Crystal & Symmetry & Case & Functional & Remark & Volume per atom [Å^3/atom] & expt. \\
\hline
BeMg3Hg3S7 & R3m & - & PBEsol+D3(BJ) & - & 22 & - \\
TiS3 & P21/m & (001) plane strained biaxially by +0.75% & PET-MAD-S 1.6+D3(BJ) (machine-learned potential) & - & 19 & unstrained TiS3 (P21/m): volume 18.12 Å³/atom (293 K, diffraction) \\
cubic BaZrO3 & - & +1.6% uniaxial deformation along [111] & PET-OMAD-S (machine-learned potential) & - & 15 & unstrained BaZrO3 (Pm-3m): volume 14.73 Å³/atom (diffraction) \\
Pt2P & Fm-3m & - & DFT-r2SCAN & - & 16 & - \\
AgSbOS & P3m1 & - & DFT-PBEsol & - & 19 & - \\
fluorite-type SrCl2 & Fm-3m & - & DFT-PBEsol & - & 27 & volume 28.30 Å³/atom (diffraction) \\
SnO & Cmc21 & at 4 GPa & DFT (LDA) & doubtful & 15 & SnO (Cmc21) at ambient pressure: volume 19.88 Å³/atom (diffraction) \\
Cd2AsCl & P3m1 & - & DFT-PBEsol & - & 29 & - \\
InGaAl2Se6 & Cm & (001) plane strained biaxially by -1.2% & DFT-r2SCAN & - & 28 & - \\
In3Ga2AlN6 & P3m1 & - & GFN1-xTB (tight binding) & - & 15 & - \\
PdPtSi2 & Pmn21 & - & DFT-PBEsol & - & 15 & - \\
demicheleite-(I) (BiSI) & - & - & CHGNet 0.3.0+D3(BJ) (machine-learned potential) & - & 29 & volume 29.62 Å³/atom (diffraction) \\
MgZnO2 & P-3m1 & - & DFT-PBEsol & - & 10 & - \\
B33 ZrAl & - & - & DFT-PBE & - & 20 & - \\
RuIr & Cmmm & - & DFT-PBEsol & - & 14 & - \\
hexagonal WN & P-6m2 & (0001) plane strained biaxially by +0.8% & DFT-PBEsol & - & 10 & unstrained WN (P-6m2): volume 10.23 Å³/atom (diffraction) \\
RbKCl2 & P4/mmm & -0.8% uniaxial deformation along [001] & PET-OMAD-S (machine-learned potential) & - & 28 & - \\
ZrTi3Si4 & Pm & (001) plane strained biaxially by +1.5% & DFT-PBEsol & - & 16 & - \\
WMoTe4 & P-6m2 & - & r2SCAN+rVV10 & - & 26 & - \\
TiCoCuAl & P4mm & - & DFT-PBE & - & 13 & - \\
In4AlN2As3 & C2 & - & DFT-PBEsol & - & 21 & - \\
Hg2CdSTe2 & Imm2 & - & DFT-PBEsol & - & 31 & - \\
GeSi2 & Imm2 & +0.8% biaxial strain in the (001) plane & PET-OMAD-S (machine-learned potential) & - & 21 & - \\
Ca4Te3Se & Pm-3m & - & DFT-PBEsol & - & 30 & - \\
Si5C3Ge2 & R3m & (0001) plane strained biaxially by +2% & PET-OMAD-S (machine-learned potential) & - & 14 & - \\
Ru2PtNiSi4 & Pm & - & DFT-PBEsol & - & 13 & - \\
TaNbO5 & Pmm2 & - & CHGNet 0.3.0+D3(BJ) (machine-learned potential) & - & 14 & - \\
Ta3W2Ru5 & P2/m & at p = 12 GPa & PET-OMat-S (machine-learned potential) & - & 15 & - \\
RbBSe3 & P21/c & (100) plane strained biaxially by +1.6% & DFT-PBEsol & - & 27 & unstrained RbBSe3 (P21/c): volume 26.77 Å³/atom (diffraction) \\
wurtzite AlAs & - & (10-10) plane strained biaxially by +1.2% & DFT-PBEsol & - & 23 & unstrained AlAs (F-43m): volume 22.67 Å³/atom (diffraction) \\
WMoS2Te2 & P3m1 & - & rev-vdW-DF2 & - & 21 & - \\
ZrTaNb4N6 & P3m1 & at 10 GPa & DFT-PBE & - & 11 & - \\